DFT results

We ran MACE-MPA-0 (machine-learned potential) on rhodium silver silicide (Rh2AgSi) (#123) and found that its volume per atom is 14 A^3/atom.
We ran SevenNet-0 (machine-learned potential) on Sr4SbAsBr2 (#119) and found that its volume per atom is 35 A^3/atom.
When the Nb-V-Ir-Au compound Nb3V3IrAu (#146) is calculated with HSE06, the volume per atom is 15 A^3/atom.
When AgCdHgAlTe4 (#82) is calculated with PET-MAD-S 1.6+D3(BJ) (machine-learned potential), the volume per atom is 32 A^3/atom.
When scandium titanium ruthenium boride (ScTiRu6B) (#216) is calculated with SOGGA, the volume per atom is 13 A^3/atom.
We ran r²SCAN on MoW8Ir3Pt3Al9 (#1) and found that its volume per atom is 15 A^3/atom.
We ran LDA on CuCdHgAlS4 (I-4) and found that its volume per atom is 21 A^3/atom.
We ran PET-OMat-S (machine-learned potential) on the Mo-Ru-Al compound MoRuAl (#107) and found that its volume per atom is 14 A^3/atom.
When Sr4Mg4GaSn3 (Pm) is calculated with LDA, the volume per atom is 27 A^3/atom.
We ran PBEsol on zinc-blende beryllium selenide (#216) and found that its volume per atom is 17 A^3/atom.
When Nb2O5 (C2/m) is calculated with HSE06, the volume per atom is 18 A^3/atom. In the lab, Nb2O5 (C2/c) shows a volume of 11.91 Å³/atom (diffraction).
When Sn4GeSe5 (#79) is calculated with r²SCAN, the volume per atom is 27 A^3/atom.
When Cd2Hg2ZnSe4S (#8) is calculated with PBEsol, the volume per atom is 26 A^3/atom.
When Na3Li2SbO5 (#8) is calculated with r²SCAN, the volume per atom is 12 A^3/atom.
When lanthanum iridium germanide (LaIrGe2) (#63) is calculated with PBEsol, the volume per atom is 20 A^3/atom.
When lead hafnium oxide (PbHf3O7) (#11) is calculated with r²SCAN, the volume per atom is 14 A^3/atom.
When copper aluminum gallium oxide (Cu2AlGaO4) (#44) is calculated with PBEsol, the volume per atom is 10 A^3/atom.
We ran PBEsol on V2Fe5Pt (C222) (remark: doubtful) and found that its volume per atom is 12 A^3/atom.
We ran HSE06 on hafnium zirconium zinc oxide (Hf3Zr3Zn2O2) (#8) and found that its volume per atom is 17 A^3/atom.
We ran PBEsol on the Mn-Ir compound MnIr5 (#10) and found that its volume per atom is 14 A^3/atom.
We ran PET-MAD-S 1.6 (machine-learned potential) on MgInSiN3 (#9) and found that its volume per atom is 12 A^3/atom.
When HfTaSe2Te2 (#12) is calculated with rVV10, the volume per atom is 27 A^3/atom.
We ran r²SCAN on uranium rhenium oxide (UReO6) (#123) and found that its volume per atom is 16 A^3/atom.
When MgYAl (P63/mmc) is calculated with r²SCAN, the volume per atom is 23 A^3/atom.